Relaxed structures from a DFT study of Pd on C's site in Si2CN4 (Aea2)

They can include metastable forms and reference structures, such as a clean host or a free molecule. Learned potentials proposed many of the starting structures, and made any amorphous part.

A periodic cell (C11N48PdSi24, charge +1, atomic moments summing to 2.1 μB), relaxed in r2SCAN with forces of up to 0.16 eV/Å left:
84
Lattice="10.9346 0 0 5.4673 -6.963 -7.2743 5.4673 6.963 -7.2743" pbc="T T T"
C 16.435 -0.037 -14.305
N 19.15 1.107 -12.169
C 13.673 0.023 -11.966
N 13.551 1.221 -12.039
C 19.109 -0.102 -11.921
N 13.793 -1.173 -11.844
N 19.148 -1.283 -11.721
Si 13.137 -4.163 -9.72
Si 7.695 -4.14 -9.703
Si 10.423 -2.835 -9.715
Si 15.864 -2.777 -9.73
Si 11.476 2.79 -9.691
Si 16.916 2.854 -9.658
Si 14.176 4.15 -9.684
Si 8.75 4.152 -9.71
N 10.887 -1.228 -9.511
N 16.194 -1.136 -9.474
C 10.969 -0.026 -9.5
C 16.334 0.059 -9.423
N 11.049 1.176 -9.443
N 16.469 1.258 -9.313
N 11.616 -3.833 -8.968
N 17.118 -3.704 -8.982
N 14.36 -3.19 -8.97
N 8.898 -3.129 -8.963
N 7.511 3.214 -8.953
N 10.263 3.781 -8.957
N 13.003 3.108 -8.943
N 15.725 3.913 -8.93
Si 11.44 -4.177 -7.292
Si 6.144 -4.143 -7.34
Si 14.203 -2.909 -7.289
Si 8.791 -2.707 -7.292
Si 13.111 2.719 -7.269
Si 7.645 2.898 -7.273
Si 10.422 4.12 -7.274
N 6.151 -5.889 -7.245
Si 15.783 4.219 -7.24
N 8.584 -1.048 -7.071
N 11.078 -5.799 -7.002
N 14.082 -1.257 -6.956
C 13.778 -0.085 -7.006
C 8.227 0.104 -7.041
N 13.494 1.088 -6.997
N 7.875 1.256 -6.96
N 10.877 5.723 -6.99
N 15.677 5.986 -6.801
N 12.948 -3.798 -6.531
N 7.524 -3.576 -6.505
N 15.648 -3.578 -6.488
N 10.262 -3.182 -6.524
N 11.592 3.082 -6.531
N 6.144 3.354 -6.517
N 14.296 3.741 -6.505
N 8.889 3.826 -6.536
Pd 15.399 -6.061 -6.363
Si 13.136 -4.187 -4.864
Si 7.71 -4.101 -4.867
Si 4.952 -2.909 -4.867
N 5.343 -1.259 -4.863
Si 5.98 2.808 -4.877
Si 8.711 4.168 -4.858
Si 10.442 -2.852 -4.843
C 5.473 -0.054 -4.812
Si 11.411 2.758 -4.845
Si 14.144 4.058 -4.821
N 5.606 1.148 -4.746
N 10.908 -1.256 -4.553
C 10.936 -0.049 -4.579
N 10.964 1.157 -4.54
N 11.628 -3.886 -4.091
N 6.191 -3.806 -4.088
N 3.436 -3.245 -4.103
N 8.926 -3.177 -4.076
N 12.948 3.076 -4.113
N 7.495 3.166 -4.119
N 4.744 3.743 -4.107
N 10.235 3.803 -4.121
N 2.953 -1.169 -2.24
C 2.786 0.024 -2.2
C 8.146 -0.019 -2.192
N 8.075 1.184 -2.161
N 8.209 -1.223 -2.149
N 2.641 1.22 -2.118

A periodic cell (C11N48PdSi24, charge -1, atomic moments summing to 0.8 μB), relaxed in r2SCAN with forces of up to 0.19 eV/Å left:
84
Lattice="10.9346 0 0 5.4673 -6.963 -7.2743 5.4673 6.963 -7.2743" pbc="T T T"
C 16.405 -0.026 -14.333
Pd 11.208 0.193 -14.036
N 19.218 -1.294 -11.945
C 19.111 -0.094 -11.919
C 13.791 0.083 -11.774
N 18.989 1.104 -11.827
N 13.905 -1.127 -11.749
N 13.727 1.286 -11.706
Si 10.441 -2.809 -9.765
Si 14.133 4.044 -9.762
Si 13.122 -4.212 -9.735
Si 15.853 -2.896 -9.682
Si 16.91 2.719 -9.717
Si 11.386 2.85 -9.739
Si 8.663 4.162 -9.709
Si 7.702 -4.124 -9.649
N 10.951 -1.202 -9.633
C 10.955 0.006 -9.618
N 10.964 1.211 -9.556
N 16.183 -1.271 -9.368
C 16.445 -0.096 -9.42
N 16.734 1.071 -9.397
N 11.614 -3.816 -8.975
N 14.346 -3.285 -8.953
N 8.917 -3.063 -8.989
N 12.888 3.136 -8.954
N 15.605 3.554 -8.989
N 17.105 -3.804 -8.9
N 7.451 3.211 -8.95
N 10.17 3.791 -8.936
Si 11.456 -4.182 -7.296
Si 14.142 -2.896 -7.294
Si 8.91 -2.553 -7.333
N 9.025 -0.864 -7.286
Si 13.009 2.709 -7.3
Si 7.64 2.911 -7.27
Si 15.738 3.952 -7.327
Si 10.366 4.15 -7.263
Si 6.14 -3.815 -7.174
N 15.955 5.609 -7.23
N 10.982 -5.786 -7.051
N 13.559 -1.327 -7.102
C 13.441 -0.13 -7.128
C 8.537 0.225 -7.132
N 13.293 1.063 -7.103
N 10.899 5.731 -7.009
N 8.091 1.325 -6.928
N 12.992 -3.934 -6.54
N 10.315 -3.157 -6.539
N 7.575 -3.141 -6.513
N 15.667 -3.042 -6.531
N 6.108 3.142 -6.542
N 11.52 3.098 -6.514
N 14.275 3.551 -6.514
N 8.828 3.917 -6.518
N 6.436 -5.17 -6.165
Si 7.54 -4.172 -5.024
Si 13.111 -4.247 -4.851
Si 6.001 2.815 -4.868
Si 14.149 4.039 -4.874
Si 10.366 -2.891 -4.832
Si 4.848 -2.768 -4.829
Si 11.42 2.745 -4.825
Si 8.721 4.219 -4.82
C 10.936 -0.083 -4.559
C 5.384 0.029 -4.576
N 11.038 1.122 -4.553
N 5.722 1.184 -4.576
N 10.841 -1.283 -4.503
N 5.032 -1.12 -4.515
N 8.83 -3.196 -4.153
N 11.578 -3.914 -4.122
N 6.127 -3.632 -4.08
N 3.346 -3.217 -4.101
N 12.943 3.104 -4.07
N 7.495 3.224 -4.113
N 4.743 3.725 -4.136
N 10.226 3.744 -4.088
N 7.986 1.111 -2.261
N 8.349 -1.274 -2.174
N 2.833 -1.164 -2.197
C 8.174 -0.084 -2.241
C 2.768 0.039 -2.162
N 2.727 1.245 -2.078

A periodic cell (C11N48PdSi24, charge +2), relaxed in HSE06:
84
Lattice="10.9346 0 0 5.4673 -6.963 -7.2743 5.4673 6.963 -7.2743" pbc="T T T"
C 16.365 0.044 -14.24
N 19.345 -1.092 -12.068
C 19.217 0.095 -11.956
N 13.756 -1.134 -11.782
C 13.647 0.064 -11.782
N 19.11 1.284 -11.823
N 13.547 1.264 -11.732
Si 13.08 -4.175 -9.682
Si 7.703 -4.042 -9.706
Si 15.85 -2.922 -9.658
Si 10.401 -2.747 -9.66
Si 16.967 2.618 -9.725
Si 11.334 2.891 -9.673
Si 14.209 3.96 -9.653
Si 8.616 4.248 -9.654
N 16.917 0.949 -9.561
C 16.535 -0.18 -9.452
N 10.843 -1.136 -9.399
C 10.896 0.067 -9.416
N 10.956 1.268 -9.381
N 16.183 -1.316 -9.294
N 17.097 -3.905 -8.929
N 11.584 -3.82 -8.925
N 14.352 -3.354 -8.908
N 8.874 -3.077 -8.899
N 7.439 3.229 -8.919
N 12.845 3.29 -8.907
N 15.589 3.282 -8.929
N 10.148 3.922 -8.926
N 15.615 5.647 -8.004
Si 15.713 3.929 -7.356
Si 14.178 -2.866 -7.262
Si 13.013 2.768 -7.256
Si 6.041 -4.149 -7.224
Si 11.412 -4.111 -7.219
Si 8.725 -2.699 -7.221
Si 7.623 2.912 -7.234
Si 10.347 4.212 -7.229
N 13.878 -1.217 -7.086
C 13.614 -0.048 -7.131
N 13.356 1.125 -7.144
N 8.373 -1.07 -6.963
C 8.138 0.106 -6.97
N 11.001 -5.725 -6.949
N 7.896 1.281 -6.92
N 10.802 5.811 -6.942
N 6.194 -5.866 -6.784
N 12.937 -3.769 -6.495
N 7.509 -3.676 -6.459
N 15.673 -3.283 -6.491
N 10.232 -3.092 -6.477
N 11.525 3.171 -6.502
N 6.122 3.393 -6.479
N 14.279 3.672 -6.489
N 8.826 3.885 -6.482
Si 14.161 4.211 -4.853
Si 7.627 -4.097 -4.792
Si 13.127 -4.094 -4.82
Si 4.892 -2.769 -4.838
Si 10.398 -2.774 -4.793
Si 11.423 2.848 -4.819
Si 5.925 2.889 -4.826
Si 8.677 4.2 -4.792
N 5.304 -1.133 -4.698
C 5.413 0.062 -4.714
N 5.522 1.258 -4.683
N 10.814 -1.171 -4.459
C 10.989 0.017 -4.53
N 11.178 1.2 -4.508
N 11.582 -3.823 -4.082
N 6.096 -3.732 -4.065
N 8.832 -3.062 -4.058
N 3.347 -3.022 -4.067
N 7.466 3.158 -4.067
N 12.915 3.323 -4.071
N 10.181 3.766 -4.062
N 4.726 3.851 -4.057
N 2.819 1.282 -2.386
C 2.733 0.111 -2.227
N 8.097 0.988 -2.139
N 2.546 -1.084 -1.946
C 8.577 -0.056 -1.914
N 9.095 -1.226 -1.668
Pd 0.758 -0.274 -0.622

A periodic cell (C11N48PdSi24, charge +2), relaxed in HSE06 with forces of up to 0.13 eV/Å left:
84
Lattice="10.9346 0 0 5.4673 -6.963 -7.2743 5.4673 6.963 -7.2743" pbc="T T T"
C 16.387 0.003 -14.281
N 19.234 -1.218 -11.853
C 19.144 -0.02 -11.88
C 13.652 0.062 -11.862
N 19.052 1.174 -11.869
N 13.567 1.263 -11.852
N 13.748 -1.136 -11.824
Si 13.095 -4.147 -9.688
Si 10.401 -2.824 -9.664
Si 15.805 -2.779 -9.666
Si 17.011 2.687 -9.71
Si 11.416 2.805 -9.691
Si 8.753 4.161 -9.697
Si 7.623 -4.095 -9.622
Si 14.235 3.964 -9.648
N 16.991 1.026 -9.465
N 10.829 -1.217 -9.391
N 15.949 -1.131 -9.364
C 16.464 -0.051 -9.437
C 10.96 -0.024 -9.441
N 11.103 1.168 -9.438
N 11.594 -3.868 -8.927
N 17.074 -3.646 -8.903
N 14.336 -3.301 -8.905
N 8.894 -3.192 -8.897
N 12.904 3.242 -8.9
N 7.473 3.336 -8.919
N 15.651 3.39 -8.925
N 10.221 3.769 -8.911
N 15.519 5.77 -7.931
Si 15.746 4.007 -7.339
Si 11.422 -4.155 -7.221
Si 6.001 -4.01 -7.228
Si 14.143 -2.839 -7.248
Si 8.75 -2.705 -7.239
Si 13.067 2.776 -7.231
Si 7.655 2.941 -7.25
Si 10.402 4.156 -7.238
N 13.695 -1.228 -7.067
N 8.44 -1.05 -7.067
C 13.577 -0.037 -7.084
C 8.183 0.123 -7.055
N 13.453 1.155 -7.06
N 7.926 1.296 -6.999
N 10.85 5.769 -7.033
N 10.999 -5.764 -6.948
N 5.764 -5.709 -6.839
N 12.955 -3.83 -6.506
N 7.504 -3.625 -6.474
N 10.251 -3.114 -6.478
N 15.665 -3.129 -6.492
N 11.579 3.155 -6.468
N 6.156 3.424 -6.485
N 14.311 3.717 -6.472
N 8.877 3.871 -6.489
Si 13.145 -4.18 -4.839
Si 7.649 -4.087 -4.827
Si 4.913 -2.772 -4.822
Si 10.426 -2.798 -4.794
Si 11.42 2.817 -4.791
Si 5.97 2.877 -4.844
Si 14.159 4.121 -4.795
Si 8.708 4.211 -4.812
C 5.445 0.045 -4.673
N 5.606 1.234 -4.726
N 5.286 -1.139 -4.567
C 10.927 -0.001 -4.512
N 11.01 1.194 -4.511
N 10.845 -1.199 -4.407
N 11.612 -3.846 -4.091
N 6.133 -3.748 -4.076
N 3.395 -3.156 -4.085
N 8.86 -3.078 -4.054
N 7.502 3.169 -4.076
N 4.748 3.787 -4.057
N 10.221 3.827 -4.065
N 12.961 3.119 -4.04
N 3.092 -1.075 -2.251
N 8.081 1.012 -2.158
C 2.744 0.049 -2.121
C 8.522 -0.033 -1.896
N 2.228 1.153 -1.885
N 9.025 -1.207 -1.599
Pd 11.493 0.097 -1.012

A periodic cell (C11N48PdSi24, net moment 2 μB), relaxed in HSE06 with forces of up to 0.20 eV/Å left:
84
Lattice="10.9346 0 0 5.4673 -6.963 -7.2743 5.4673 6.963 -7.2743" pbc="T T T"
C 16.384 -0.009 -14.334
C 13.665 -0.002 -11.899
C 19.114 -0.031 -11.874
N 13.498 1.186 -11.903
N 18.921 1.153 -11.87
N 13.842 -1.184 -11.844
N 19.286 -1.219 -11.815
Si 7.617 -4.132 -9.683
Si 13.162 -4.141 -9.69
Si 10.411 -2.853 -9.707
Si 15.838 -2.727 -9.719
Si 11.468 2.789 -9.696
Si 16.935 2.879 -9.695
Si 8.757 4.139 -9.712
Si 14.186 4.157 -9.685
N 16.091 -1.076 -9.511
C 10.918 -0.028 -9.468
C 16.369 0.085 -9.48
N 10.693 -1.206 -9.445
N 11.136 1.152 -9.439
N 16.64 1.249 -9.399
N 11.645 -3.78 -8.945
N 17.115 -3.571 -8.949
N 8.921 -3.296 -8.946
N 14.354 -3.143 -8.942
N 12.973 3.176 -8.944
N 7.496 3.287 -8.928
N 10.242 3.753 -8.94
N 15.699 3.801 -8.932
N 16.153 -5.558 -7.376
Si 11.47 -4.156 -7.277
Si 5.941 -4.003 -7.294
Si 8.73 -2.851 -7.287
Si 14.165 -2.782 -7.267
Si 7.678 2.784 -7.28
Si 13.139 2.831 -7.266
Si 10.392 4.13 -7.265
C 8.265 -0.021 -7.163
N 8.201 1.176 -7.186
Si 15.918 4.051 -7.23
N 8.341 -1.217 -7.11
N 11.09 -5.786 -7.037
N 13.672 -1.181 -7.029
C 13.605 0.015 -7.039
N 13.525 1.211 -6.993
N 10.727 5.77 -7.04
N 5.827 5.488 -6.902
N 7.482 -3.766 -6.523
N 12.981 -3.798 -6.522
N 10.239 -3.201 -6.523
N 15.699 -3.018 -6.509
N 6.13 2.93 -6.519
N 11.626 3.192 -6.511
N 8.877 3.767 -6.516
N 14.362 3.786 -6.515
Si 13.128 -4.171 -4.852
Si 7.659 -4.147 -4.855
Si 10.384 -2.82 -4.852
Si 8.726 4.152 -4.85
Si 4.932 -2.811 -4.823
Si 6.016 2.748 -4.816
Si 11.458 2.816 -4.841
Si 14.21 4.125 -4.838
N 10.724 -1.18 -4.611
C 10.891 0.006 -4.631
N 11.055 1.194 -4.597
N 5.302 -1.209 -4.456
C 5.485 -0.027 -4.451
N 5.665 1.155 -4.37
N 6.144 -3.809 -4.1
N 11.625 -3.756 -4.1
N 3.42 -3.218 -4.095
N 8.879 -3.187 -4.088
N 12.997 3.117 -4.097
N 7.524 3.178 -4.094
N 4.794 3.752 -4.108
N 10.25 3.806 -4.105
N 3.066 -1.104 -2.335
N 8.323 -1.185 -2.166
C 2.666 0.009 -2.203
C 8.208 0.01 -2.183
N 8.079 1.2 -2.166
N 2.19 1.123 -1.981
Pd 0.911 0.014 -0.467

A periodic cell (C11N48PdSi24, charge -1, net moment 1 μB), relaxed in HSE06 with forces of up to 0.16 eV/Å left:
84
Lattice="10.9346 0 0 5.4673 -6.963 -7.2743 5.4673 6.963 -7.2743" pbc="T T T"
C 16.401 0.023 -14.337
Pd 10.69 -0.212 -14.045
N 13.581 1.288 -11.957
C 13.696 0.095 -11.925
N 13.822 -1.096 -11.838
C 19.006 -0.078 -11.785
N 18.894 1.126 -11.766
N 19.074 -1.274 -11.726
Si 7.741 -4.043 -9.764
Si 11.426 2.809 -9.759
Si 13.204 -4.161 -9.707
Si 10.483 -2.847 -9.736
Si 15.892 -2.718 -9.712
Si 16.943 2.898 -9.674
Si 8.745 4.213 -9.729
N 10.911 -1.207 -9.568
C 10.927 -0.008 -9.62
N 10.936 1.194 -9.635
Si 14.164 4.125 -9.644
N 16.063 -1.063 -9.407
C 16.349 0.099 -9.42
N 16.61 1.268 -9.371
N 17.202 -3.55 -8.988
N 12.947 3.07 -8.984
N 10.247 3.807 -8.969
N 11.7 -3.788 -8.935
N 14.421 -3.219 -8.943
N 8.984 -3.144 -8.949
N 7.514 3.294 -8.947
N 15.692 3.805 -8.894
Si 11.494 -4.148 -7.263
Si 6.131 -3.953 -7.326
Si 14.224 -2.91 -7.265
Si 8.855 -2.711 -7.297
N 12.88 0.867 -7.287
Si 12.961 2.558 -7.328
Si 7.725 2.892 -7.292
Si 10.411 4.178 -7.292
N 5.93 -5.625 -7.23
Si 15.727 3.814 -7.168
N 8.57 -1.063 -7.103
C 13.361 -0.218 -7.128
C 8.417 0.123 -7.126
N 8.29 1.313 -7.106
N 10.884 5.789 -7.065
N 10.978 -5.741 -7.015
N 13.803 -1.312 -6.928
N 13.029 -3.908 -6.513
N 7.591 -3.554 -6.507
N 15.753 -3.164 -6.537
N 10.337 -3.107 -6.504
N 6.202 3.046 -6.528
N 11.553 3.155 -6.533
N 14.29 3.157 -6.503
N 8.877 3.927 -6.533
N 15.453 5.164 -6.15
Si 14.331 4.177 -5.019
Si 7.72 -4.039 -4.867
Si 4.935 -2.814 -4.868
Si 13.147 -4.213 -4.816
Si 10.446 -2.743 -4.819
Si 6.083 2.768 -4.829
Si 11.501 2.891 -4.827
Si 8.756 4.245 -4.846
N 5.209 -1.175 -4.598
N 10.823 -1.115 -4.56
C 5.551 -0.029 -4.59
C 10.93 0.084 -4.556
N 5.906 1.113 -4.53
N 11.029 1.277 -4.502
N 13.036 3.205 -4.152
N 6.193 -3.719 -4.128
N 11.644 -3.735 -4.078
N 3.442 -3.223 -4.107
N 8.929 -3.112 -4.061
N 7.58 3.225 -4.095
N 4.806 3.628 -4.075
N 10.285 3.908 -4.115
N 2.954 -1.105 -2.264
C 8.166 -0.037 -2.17
C 2.763 0.084 -2.242
N 8.097 1.159 -2.214
N 2.586 1.267 -2.185
N 8.211 -1.237 -2.087

A periodic cell (C11N48PdSi24, charge -2, net moment 2 μB), relaxed in HSE06 with forces of up to 0.12 eV/Å left:
84
Lattice="10.9346 0 0 5.4673 -6.963 -7.2743 5.4673 6.963 -7.2743" pbc="T T T"
C 16.392 0.031 -14.344
Pd 21.449 -0.228 -14.052
N 13.565 1.284 -11.969
N 13.805 -1.1 -11.855
C 13.674 0.092 -11.944
N 18.86 1.127 -11.762
C 19.096 -0.06 -11.637
N 19.296 -1.223 -11.449
Si 7.73 -4.001 -9.775
Si 10.473 -2.82 -9.751
Si 11.42 2.81 -9.767
Si 13.182 -4.176 -9.719
Si 15.882 -2.737 -9.71
N 10.876 1.204 -9.71
Si 16.94 2.887 -9.681
Si 14.148 4.092 -9.658
Si 8.743 4.234 -9.742
C 10.909 0.004 -9.643
N 10.94 -1.192 -9.538
N 16.032 -1.071 -9.424
C 16.376 0.078 -9.435
N 16.704 1.23 -9.39
N 17.185 -3.578 -8.987
N 14.407 -3.243 -8.954
N 8.976 -3.116 -8.954
N 12.941 3.036 -8.976
N 7.504 3.332 -8.957
N 10.246 3.817 -8.976
N 11.682 -3.782 -8.945
N 15.656 3.735 -8.908
N 12.66 0.771 -7.387
Si 11.482 -4.137 -7.272
Si 6.108 -4.03 -7.32
Si 14.216 -2.918 -7.275
Si 8.836 -2.689 -7.302
Si 12.987 2.458 -7.316
Si 7.693 2.939 -7.297
Si 10.43 4.176 -7.299
C 13.233 -0.268 -7.2
Si 15.592 3.73 -7.167
N 5.933 -5.661 -7.113
N 8.576 -1.032 -7.101
C 8.387 0.151 -7.137
N 8.22 1.335 -7.131
N 10.877 5.796 -7.059
N 10.959 -5.732 -7.036
N 13.773 -1.315 -6.976
N 15.746 -3.151 -6.551
N 13.015 -3.908 -6.516
N 7.576 -3.537 -6.522
N 10.325 -3.093 -6.512
N 6.187 3.147 -6.532
N 11.588 3.166 -6.544
N 8.893 3.922 -6.54
N 14.373 2.755 -6.441
N 15.011 5.098 -6.381
Si 14.323 4.195 -5.048
Si 7.702 -4.041 -4.893
Si 4.928 -2.801 -4.885
Si 6.06 2.798 -4.855
Si 8.743 4.243 -4.855
Si 13.143 -4.225 -4.818
Si 10.437 -2.745 -4.823
Si 11.497 2.909 -4.845
N 5.199 -1.159 -4.617
N 10.798 -1.109 -4.556
C 5.536 -0.009 -4.627
C 10.936 0.088 -4.569
N 5.892 1.132 -4.582
N 11.068 1.279 -4.53
N 13.003 3.293 -4.159
N 6.189 -3.699 -4.132
N 11.636 -3.733 -4.084
N 3.434 -3.208 -4.118
N 8.92 -3.129 -4.08
N 7.569 3.22 -4.107
N 4.806 3.664 -4.089
N 10.268 3.901 -4.12
N 2.981 -1.074 -2.282
C 2.782 0.115 -2.288
N 2.603 1.298 -2.268
N 8.193 -1.257 -2.171
C 8.133 -0.058 -2.211
N 8.039 1.139 -2.228

A periodic cell (C11N48PdSi24, charge -3, net moment 1 μB), relaxed in HSE06 with forces of up to 0.33 eV/Å left:
84
Lattice="10.9346 0 0 5.4673 -6.963 -7.2743 5.4673 6.963 -7.2743" pbc="T T T"
C 16.401 0.002 -14.353
Pd 10.923 0.003 -13.49
N 18.913 1.166 -11.759
N 13.875 -1.171 -11.742
C 13.746 0.032 -11.693
C 19.07 -0.032 -11.685
N 13.645 1.216 -11.563
N 19.197 -1.211 -11.533
Si 7.751 -4.025 -9.775
Si 10.47 -2.818 -9.779
Si 11.401 2.815 -9.778
Si 14.117 4.028 -9.771
Si 13.161 -4.21 -9.738
Si 15.905 -2.842 -9.69
Si 16.896 2.847 -9.689
Si 8.71 4.211 -9.736
N 10.998 -1.202 -9.61
C 10.935 -0.002 -9.632
N 10.872 1.199 -9.613
N 16.174 -1.177 -9.405
C 16.403 0.003 -9.43
N 16.632 1.182 -9.398
N 11.662 -3.802 -8.967
N 17.166 -3.758 -8.954
N 14.392 -3.279 -8.97
N 8.967 -3.075 -8.975
N 12.904 3.07 -8.975
N 7.475 3.285 -8.969
N 10.209 3.8 -8.966
N 15.636 3.76 -8.948
Si 11.468 -4.153 -7.29
Si 14.207 -2.943 -7.293
Si 8.884 -2.559 -7.328
N 9.005 -0.858 -7.338
N 12.843 0.851 -7.341
Si 12.983 2.553 -7.326
Si 7.665 2.948 -7.293
Si 10.401 4.157 -7.29
Si 6.236 -3.937 -7.211
C 13.311 -0.24 -7.198
C 8.552 0.239 -7.199
Si 15.625 3.93 -7.204
N 10.972 -5.762 -7.054
N 10.895 5.767 -7.06
N 13.741 -1.344 -7.021
N 8.138 1.35 -7.027
N 15.714 -3.177 -6.564
N 6.156 3.179 -6.564
N 13.002 -3.927 -6.534
N 7.547 -3.068 -6.483
N 10.324 -3.125 -6.541
N 14.324 3.047 -6.477
N 11.546 3.129 -6.54
N 8.867 3.933 -6.532
N 6.621 -5.296 -6.336
N 15.235 5.294 -6.335
Si 7.505 -4.303 -5.118
Si 14.366 4.299 -5.115
Si 4.905 -2.816 -4.891
Si 6.031 2.811 -4.892
Si 13.112 -4.194 -4.829
Si 10.34 -2.837 -4.836
Si 11.529 2.84 -4.836
Si 8.757 4.195 -4.826
C 5.469 -0.003 -4.674
N 5.137 -1.152 -4.648
N 10.723 -1.181 -4.558
C 10.936 0.002 -4.58
N 5.801 1.147 -4.646
N 11.148 1.186 -4.551
N 8.848 -3.267 -4.152
N 13.02 3.279 -4.154
N 11.598 -3.779 -4.095
N 6.141 -3.695 -4.117
N 3.385 -3.173 -4.125
N 7.551 3.168 -4.129
N 4.796 3.69 -4.117
N 10.273 3.784 -4.097
N 8.211 -1.285 -2.257
C 8.127 -0.093 -2.261
C 2.809 0.095 -2.267
N 2.718 1.286 -2.27
N 2.916 -1.107 -2.229
N 8.026 1.109 -2.227

A periodic cell (C11N48PdSi24, charge -4), relaxed in HSE06 with forces of up to 0.10 eV/Å left:
84
Lattice="10.9346 0 0 5.4673 -6.963 -7.2743 5.4673 6.963 -7.2743" pbc="T T T"
C 16.402 0 -14.356
Pd 10.932 -0.001 -13.621
N 13.963 -1.156 -11.722
N 18.842 1.156 -11.728
C 13.715 0.029 -11.636
C 19.093 -0.028 -11.637
N 19.261 -1.195 -11.442
N 13.551 1.197 -11.446
Si 7.749 -4.013 -9.776
Si 10.468 -2.809 -9.774
Si 11.403 2.807 -9.777
Si 14.119 4.015 -9.775
Si 13.156 -4.216 -9.741
Si 15.906 -2.851 -9.69
Si 16.896 2.853 -9.689
Si 8.714 4.217 -9.739
N 11.015 -1.201 -9.595
C 10.936 -0.001 -9.634
N 10.856 1.198 -9.596
N 16.17 -1.179 -9.408
C 16.402 0.001 -9.436
N 16.634 1.181 -9.403
N 11.66 -3.802 -8.965
N 17.167 -3.758 -8.953
N 14.392 -3.292 -8.968
N 8.965 -3.073 -8.966
N 12.904 3.071 -8.966
N 7.476 3.295 -8.968
N 10.21 3.797 -8.966
N 15.634 3.758 -8.95
N 12.836 0.837 -7.353
Si 11.459 -4.152 -7.29
Si 14.209 -2.963 -7.289
Si 8.861 -2.548 -7.318
N 9.027 -0.84 -7.349
Si 13.008 2.545 -7.318
Si 7.66 2.965 -7.29
Si 10.409 4.153 -7.292
Si 6.246 -3.971 -7.205
C 13.309 -0.252 -7.211
C 8.558 0.252 -7.211
Si 15.62 3.967 -7.203
N 10.961 -5.764 -7.059
N 10.909 5.764 -7.066
N 13.745 -1.355 -7.033
N 8.128 1.357 -7.037
N 15.714 -3.199 -6.562
N 6.156 3.198 -6.562
N 12.989 -3.928 -6.528
N 10.31 -3.127 -6.539
N 7.511 -3.012 -6.473
N 14.359 3.004 -6.472
N 11.558 3.127 -6.542
N 8.879 3.929 -6.527
N 6.706 -5.319 -6.353
N 15.159 5.318 -6.355
Si 7.492 -4.329 -5.113
Si 14.378 4.328 -5.113
Si 4.907 -2.82 -4.896
Si 6.027 2.821 -4.895
Si 13.112 -4.209 -4.823
Si 10.334 -2.841 -4.835
Si 11.536 2.843 -4.837
Si 8.757 4.21 -4.823
N 5.129 -1.147 -4.665
C 5.468 0.001 -4.686
N 5.807 1.149 -4.656
N 10.694 -1.177 -4.567
C 10.936 0.001 -4.587
N 11.178 1.18 -4.562
N 8.853 -3.302 -4.153
N 13.014 3.307 -4.154
N 11.6 -3.764 -4.095
N 6.137 -3.686 -4.108
N 3.385 -3.178 -4.127
N 7.55 3.179 -4.128
N 4.798 3.688 -4.106
N 10.269 3.764 -4.096
N 8.205 -1.294 -2.308
C 8.116 -0.102 -2.285
C 2.82 0.103 -2.285
N 2.726 1.294 -2.318
N 2.949 -1.096 -2.239
N 7.992 1.098 -2.245

A periodic cell (C11N48PdSi24), relaxed in HSE06 with forces of up to 0.23 eV/Å left:
84
Lattice="10.9346 0 0 5.4673 -6.963 -7.2743 5.4673 6.963 -7.2743" pbc="T T T"
C 16.403 -0.003 -14.36
Pd 10.933 0 -13.687
N 19.246 -1.3 -11.953
N 13.56 1.302 -11.964
C 19.089 -0.11 -11.919
C 13.715 0.112 -11.924
N 13.877 -1.076 -11.839
N 18.923 1.077 -11.837
Si 10.441 -2.845 -9.757
Si 11.427 2.839 -9.758
Si 13.166 -4.165 -9.721
Si 7.67 -4.127 -9.682
Si 15.833 -2.769 -9.723
Si 16.968 2.776 -9.722
Si 14.197 4.129 -9.68
Si 8.706 4.167 -9.72
N 10.802 -1.196 -9.604
C 10.938 -0.003 -9.621
N 11.073 1.19 -9.604
N 16.017 -1.126 -9.421
C 16.401 0.005 -9.446
N 16.784 1.136 -9.406
N 11.657 -3.787 -8.963
N 17.128 -3.6 -8.959
N 8.94 -3.184 -8.974
N 12.929 3.18 -8.976
N 15.676 3.61 -8.957
N 10.212 3.78 -8.962
N 14.374 -3.23 -8.942
N 7.491 3.241 -8.942
Si 11.485 -4.169 -7.29
Si 6.018 -3.761 -7.273
Si 14.132 -2.816 -7.291
Si 8.838 -2.74 -7.314
Si 13.033 2.739 -7.316
Si 7.736 2.817 -7.294
Si 15.849 3.763 -7.269
Si 10.385 4.162 -7.29
C 8.476 0.096 -7.153
N 11.004 -5.77 -7.057
N 13.436 -1.294 -7.117
N 8.563 -1.094 -7.125
C 13.395 -0.097 -7.147
N 13.312 1.094 -7.136
N 8.43 1.293 -7.139
N 10.866 5.764 -7.067
N 5.534 -5.287 -6.709
N 5.401 5.286 -6.7
N 13.024 -3.91 -6.539
N 7.539 -3.535 -6.527
N 10.308 -3.161 -6.527
N 15.689 -2.846 -6.538
N 6.18 2.844 -6.539
N 11.563 3.156 -6.525
N 14.327 3.538 -6.523
N 8.846 3.906 -6.537
Si 13.141 -4.247 -4.857
Si 7.676 -4.028 -4.884
Si 14.195 4.03 -4.88
Si 8.729 4.249 -4.857
Si 10.441 -2.811 -4.843
Si 4.875 -2.739 -4.825
Si 6.062 2.736 -4.824
Si 11.426 2.809 -4.841
N 10.888 -1.2 -4.565
C 10.933 -0.001 -4.587
N 10.977 1.199 -4.558
N 5.078 -1.13 -4.375
C 5.47 0 -4.407
N 5.863 1.129 -4.362
N 11.625 -3.84 -4.12
N 6.159 -3.672 -4.134
N 3.399 -3.251 -4.103
N 8.906 -3.105 -4.096
N 12.963 3.104 -4.099
N 7.536 3.253 -4.105
N 4.778 3.669 -4.134
N 10.245 3.842 -4.121
N 2.875 -1.155 -2.241
C 2.668 0.022 -2.168
C 8.267 -0.02 -2.17
N 8.078 1.161 -2.246
N 8.46 -1.201 -2.049
N 2.456 1.201 -2.049
